With DFT-PBEsol, we obtain for stishovite (silicon dioxide) (P4_2/mnm) an E_form of -2.82 eV atom⁻¹. In the lab, it shows a formation enthalpy of -874.4 kJ/mol (stishovite, 298 K).
With PBE+U, we obtain for InFeTiO5 (P-1) a maximum atom-resolved spin moment of 4.260 Bohr magnetons.
Calculations on Pb3CdSSe3 (Cm) with DFT-PBEsol yield a θ_D^el of 194.1 K.
Calculations on Ca2ReO4 (I4/mmm) (lattice parameters set to Ca2MnO4 values) with TASK yield a near-Fermi-level density of states (DOS, window half-width ≈ 0.2 eV) of 0.207 states/eV per atom.
With DFT-HSE06, we obtain for MnPd8 (I4/mmm) (-1% biaxial strain in the (110) plane) a computed band gap of 0.00 eV.
Calculations on cesium monouranate (Cs2UO4) (I4/mmm) (+2.25% (001) biaxial strain) with optB88-vdW yield an atomic volume of 21.2 Å^3/atom.
Calculations on Ag2Li2MoO4 (C2/m) with optB88-vdW yield a near-Fermi-level density of states (DOS, window half-width ≈ 0.2 eV) of 0.121 states/eV per atom.
Calculations on C16H48Ge4In2P2 (P-1) with PBEsol+D3(BJ) yield a computed direct gap E_g,dir of 3.682 eV.
With DFT-r2SCAN, we obtain for MgPtGa (P-6m2) an E_form of -0.70 eV atom⁻¹.
With r2SCAN+D3(BJ)+SOC, we obtain for AuPd2CuSn2 (P3m1) a near-Fermi-level density of states (DOS, window half-width ≈ 0.2 eV) of 0.283 states/eV per atom.
With DFT-r2SCAN, we obtain for disilver trioxide (Ag2O3) (Fdd2) an a-axis length of 10.51 Å, a unit cell dimension b of 12.92 Å, a unit-cell edge length c of 3.681 Å, a theoretical density of 7.012 g/cm3, a mean nearest-neighbour distance of 1.984 Å and a minimum distance from Ag to its nearest neighbors of 1.962 Å. As measured, it has a = 10.49, b = 12.869, c = 3.664 Å (diffraction, on the paper's own axes) and a density of 7.084 g/cm³.
With DFT-HSE06, we obtain for ScPbIO6 (P312) (lattice parameters set to GaPbIO6 values) a computed direct gap E_g,dir of 3.647 eV.
With QSGW, we obtain for MgMnSe2 (P-4m2) (external pressure of 3 GPa) a computed band gap of 3.45 eV.
Calculations on Na3LuCl6 (R-3) with DFT (LDA) yield a m_e* of 0.39 m_0.
Calculations on LaYSbP (R3m) with PET-OMAD-S (machine-learned potential) (remark: without LO-TO splitting) yield an ω_max(Γ) of 229 cm-1.
Calculations on Au2CuP (P4/mmm) with DFT-PBEsol yield a near-Fermi-level density of states (DOS, window half-width ≈ 0.2 eV) of 0.396 states/eV per atom.